Simulation summary

GGA-PBEsol run on LuBa₂Cu₃O₆ (1 0 1) surface (#123), 7.2 Å slab finished: E_surf = 0.90 J m-2
GGA-PBEsol run on rock-salt AgI (1 1 0) surface, 10.6 Å slab finished: valence band maximum below the vacuum level = 5.08 eV
GGA-PBE run on Na₂Li₂Ta₃NbO₁₂ (#146) (remark: doubtful: it includes the strain energy of another functional's geometry) finished: enthalpy of mixing ΔH_mix from the R3 end members NaLiNb₂O₆ and NaLiTa₂O₆ = 1.464 meV atom⁻¹
revTPSS run on PtS₂, 2D sheet finished: valence band maximum below the vacuum level = 6.38 eV
r²SCAN run on Ga5AlN3P3 (P3m1), Si substituting for N (next to 3 Al and 1 Ga), 1 in 9 finished: cell parameter a = 3.546 Å, lattice parameter c = 17.56 Å, doped-site bond distance d_avg, averaged over the 4 nearest neighbours = 2.410 Å, per-atom volume change ΔV/V0 = 3.717 %
GGA-PBE run on Na₂BaMgPNO₈ (#143) finished: bulk elastic modulus = 72 GPa
DFT-LDA run on MgSnGe₂O₄ (#38) finished: conduction-band effective mass = 0.47 m_e
GGA-PBEsol run on HfPtS₄, 2D sheet finished: cell parameter a = 3.572 Å, unit-cell edge length b = 5.864 Å, average nearest-neighbor distance ⟨dNN⟩ = 2.430 Å, separation of the outermost nuclei along the surface normal = 2.958 Å, Pt–neighbour distance averaged over the 6 closest atoms = 2.409 Å
rev-vdW-DF2 run on Cr3CoS4Br4 (Amm2) finished: magnetic moment = 0.75 μB per atom
DFT-LDA run on Ga₃AlO₆ (#8), nitrogen on the oxygen site (site 3 of 6), x_N = 16.7% finished: calculated E_LUMO − E_HOMO = 0.000 eV
r²SCAN run on TiSiGe (1 0 0) surface (#12), 20.6 Å slab (remark: doubtful: it includes the strain energy of another functional's geometry) finished: E_surf = 1.47 J m-2
MACE-MPA-0 (machine-learned potential) run on Ge₃Sn₂SiN₈ (#6) finished: VRH shear modulus G = 54.92 GPa, Young's modulus (Voigt–Reuss–Hill average) = 147.9 GPa, maximum zone-centre vibrational frequency of the computational cell = 804.8 1/cm, enthalpy of mixing ΔH_mix from the Pm end members Ge₃Si₃N₈ and Ge₃Sn₃N₈ = 2.339 meV atom⁻¹, Hill-averaged Poisson ratio = 0.346, Vickers hardness predicted by an empirical model = 8.293 GPa
GGA-PBE run on LaLuO₃, slab cut parallel to the (112̄0) plane, about 8 Å thick, orientation given in the ordered crystal's axes, with yttrium in place of the outermost lanthanum finished: calculated band gap Eg = 2.61 eV
GGA-PBE run on Pt₂TlS₃ (#164), lead on the thallium site, 1 in every 6 substituted finished: cell parameter a = 7.222 Å, lattice parameter c = 6.105 Å, doped-site bond distance d_avg, averaged over the 3 nearest neighbours = 2.898 Å, per-atom volume change ΔV/V0 = -1.812 %
GGA-PBEsol run on SnGeSb4Te4Se4, sheet finished: enthalpy of formation = -0.17 eV per atom
GGA-PBEsol run on BiF3 (Pnma), (010) surface, 3.6 Å film finished: calculated band gap Eg = 4.21 eV
DFT-LDA run on CuAu-ordered AlGaN2 (P-4m2), C substituting for N, 1 in 16 (remark: doubtful) finished: total spin moment per cell = 0.369 μ_B, largest single-site spin moment (m_max) = 0.085 μ_B
GGA-PBE run on NbMo₂ (#164) (remark: without LO-TO splitting) finished: highest Γ-point phonon frequency = 232 1/cm
GGA-PBEsol run on Ti₂NbN₃ (1 1 0) surface (#139), 6.4 Å slab finished: E_surf = 1.47 J m-2
DFT-LDA run on In₃PAsSb (#8) (remark: doubtful: it includes the strain energy of another functional's geometry) finished: enthalpy of formation = -0.13 eV per atom
PET-MAD-S 1.6 (machine-learned potential) run on In₃Al₂As₂Sb₃ (#44) finished: elastic Debye temperature θD = 241.3 K
GGA-PBEsol run on Pd4AgCuIn2 (Pm) finished: cell parameter a = 5.535 Å, unit-cell edge length b = 4.576 Å, lattice parameter c = 5.659 Å, density ρ = 10.99 g/cm3, average nearest-neighbor distance ⟨dNN⟩ = 2.734 Å, Pd–neighbour distance averaged over the 12 closest atoms = 2.804 Å
PBE+D3(BJ) run on In4Te2SeS (Pm) finished: calculated band gap Eg = 0.32 eV
DFT-LDA run on TaC (1 1 0) surface (#216), 8.4 Å slab finished: DOS within ~0.2 eV of EF = 0.347 states/eV per atom
r²SCAN run on Al₂AsSb (#156), zinc on the aluminum site (site 1 of 6), x_Zn = 4.17% finished: cell parameter a = 4.164 Å, lattice parameter c = 20.78 Å, doped-site bond distance d_avg, averaged over the 4 nearest neighbours = 2.504 Å, per-atom volume change ΔV/V0 = -0.320 %
DFT-LDA run on Al2SeS (P63mc), sheet, 3 layers finished: conduction-band effective mass = 0.47 m_e
HSE06@PBE run on Si finished: calculated band gap Eg = 1.13 eV; vs experimental value: band gap = 1.12 eV (diamond cubic, 300 K, absorptance spectroscopy with Tauc analysis)
revPBE run on ZrSiS (#129), neutral sulfur vacancy, 24-atom host supercell, chemical potentials taken from the elemental phases (remark: doubtful: it includes the strain energy of another functional's geometry) finished: E_f = 3.00 eV
MACE-MPA-0 (machine-learned potential) run on PtPb4 (Ccce), (001) surface, 6.7 Å film finished: E_surf = 0.43 J m-2
GGA-PBE run on BaCuZnAs₂ (#119), cesium on the barium site, 1 in every 5 substituted finished: substitutional energy = 2.07 eV
DFT-LDA run on Y₄AgHg₂In (112̄0) surface (#166), 5.2 Å slab (remark: doubtful) finished: DOS within ~0.2 eV of EF = 1.327 states/eV per atom
GGA-PBEsol run on LaAl₃, slab cut parallel to the (0001) plane, slab thickness of about 9 Å finished: cell parameter a = 6.603 Å, average nearest-neighbor distance ⟨dNN⟩ = 2.850 Å, separation of the outermost nuclei along the surface normal = 6.786 Å